Calculated properties

α-Ti, (0001)-plane biaxial strain: +1.6%; MEAM (force field) (remark: without LO-TO splitting); ω_max(Γ): 255 cm^-1
Mg2Zn3O5 in R3m; DFT (PBEsol); volume: 11.9 Å^3/atom
Hf2VN3 in Immm, spins ferromagnetic; DFT (PBEsol); volume: 10.6 Å^3/atom
Ba2O6SnTi in Amm2, ε_[001] = +1%, uniaxial; r2SCAN meta-GGA (remark: doubtful); hole effective mass (harmonic mean over directions): 1.180 mₑ
F6K2Si in Fm-3m, (111)-plane biaxial strain: -1%; HSE06@PBE; calculated minimum direct energy gap: 10.51 eV [expt.: unstrained F6K2Si (Fm-3m): optical gap = 9.6 eV (powder, 7.3 K, exciton peak in synchrotron VUV luminescence excitation spectrum)]
AsLiO4Zn in I-4; DFT (PBE); hole effective mass (harmonic mean over directions): 3.362 mₑ
Bi2Mg2Yb in P-3m1, (0001)-plane biaxial strain: +2.4%; DFT (PBE); strain along the (0001) plane normal: -1.396 %
Au2S4W in P222; rev-vdW-DF2; ρ: 7.135 g/cm³; mean distance to the closest neighbouring atom: 2.344 angstrom